LiZnN (lithium zinc nitride) [P-43m] by PET-OMat-S (machine-learned potential) → atomic volume 10.3 Å³/atom [measured: LiZnN (F-43m): volume 9.67 Å³/atom (diffraction)]
CdSn2O3 (cadmium tin oxide) [C2/m], uniaxial strain ε = +1.2% along [010] by DFT (PBE) → atomic volume 18.8 Å³/atom
CoCu intermetallic [C2/m] by PET-OMat-S (machine-learned potential) → atomic volume 11.4 Å³/atom
PtPd5Si3 (platinum palladium silicide) [Amm2] by SevenNet-0 (machine-learned potential) → atomic volume 14.7 Å³/atom
Tl4MnBiF9 (thallium manganese bismuth fluoride) [Pmc21] by PBE+U → atomic volume 19.4 Å³/atom
m-ZrO2 by SevenNet-0+D3(BJ) (machine-learned potential) → atomic volume 11.9 Å³/atom [measured: volume 11.74 Å³/atom (diffraction)]
EuY3Pd4Ge4 (europium yttrium palladium germanide) [Pmmn] by PBE+U → atomic volume 20.2 Å³/atom
zinc blende SnS by DFT-LDA → atomic volume 31.8 Å³/atom [measured: SnS (Pnma): volume 24.31 Å³/atom (diffraction)]
CsSe2O6 [Fd-3m] by DFT (r2SCAN) → atomic volume 13.1 Å³/atom
HfS [Fm-3m] by PET-MAD-S 1.6 (machine-learned potential) → atomic volume 16.9 Å³/atom
ordered Ge0.9Si0.1 [R3m] by PET-MAD-S 1.6 (machine-learned potential) → atomic volume 22.6 Å³/atom
Hf2TiN3 (hafnium titanium nitride) [C2/m] by PET-OMAD-S (machine-learned potential) → atomic volume 10.7 Å³/atom
Pb2FeTaO6 (lead iron tantalum oxide) [Pmm2] by DFT (PBE) (remark: not the ground state) → atomic volume 13.4 Å³/atom
Cd2SSe [P-4m2], +3% biaxial strain in the (110) plane by Stillinger-Weber (force field) → atomic volume 27.2 Å³/atom
Hf2ZrNbO8 (hafnium zirconium niobium oxide) [Amm2] by DFT (PBEsol) → atomic volume 10.8 Å³/atom
BaSnHfTiO6 [F-43m] by DFT (r2SCAN) → atomic volume 13.3 Å³/atom
NaLaTi2O6 [P4/mmm] by PET-OMat-S+D3(BJ) (machine-learned potential) → atomic volume 11.7 Å³/atom
rock salt BaTe [Fm-3m] by DFT (r2SCAN) → atomic volume 44.0 Å³/atom [measured: volume 42.62 Å³/atom (diffraction)]
Rh by GFN1-xTB (tight binding) → atomic volume 14.2 Å³/atom [measured: volume 13.75 Å³/atom (diffraction)]
CsKMgTe2 [P-4m2] by DFT-LDA → atomic volume 39.8 Å³/atom
HgInS2 (mercury indium sulfide) [P63/mmc] by DFT (PBEsol) → atomic volume 21.0 Å³/atom
elpasolite-type Cs2AgInF6 by PET-MAD-S 1.6+D3(BJ) (machine-learned potential) → atomic volume 18.4 Å³/atom
Nb3VO8 (niobium vanadium oxide) [Cmmm] by DFT (r2SCAN) (remark: not the ground state) → atomic volume 11.5 Å³/atom
ordered In0.75Ga0.25Sb [P-43m] by DFT (PBEsol) → atomic volume 32.8 Å³/atom
RuW2NbO8 (ruthenium tungsten niobium oxide) [Cmmm], external pressure of 6 GPa by DFT (PBEsol) → atomic volume 10.8 Å³/atom
Si3As4 [I-43d] by DFT (PBEsol) → atomic volume 20.5 Å³/atom
Sb4S3Se3 [Pm], +2.4% biaxial strain in the (001) plane by PET-OMAD-S+D3(BJ) (machine-learned potential) → atomic volume 23.8 Å³/atom
Nb5Si3 (niobium silicide) [P63/mcm] by DFT (PBEsol) → atomic volume 15.9 Å³/atom [measured: Nb5Si3 (I4/mcm): volume 16.03 Å³/atom (diffraction)]
LaLuAl2O6 [R32] by DFT (r2SCAN) → atomic volume 10.4 Å³/atom
WZ GaAs, +1.5% biaxial strain parallel to (0001) by DFT (PBE) → atomic volume 24.3 Å³/atom [measured: unstrained GaAs (F-43m): volume 22.59 Å³/atom (diffraction)]
Ba2Ti2Co2As4O [I4/mmm] by DFT (PBE) → atomic volume 20.1 Å³/atom
ordered MoSe1.5Te0.5 [P3m1], -1.2% biaxial strain parallel to (0001) by PBE+D3(BJ) → atomic volume 20.4 Å³/atom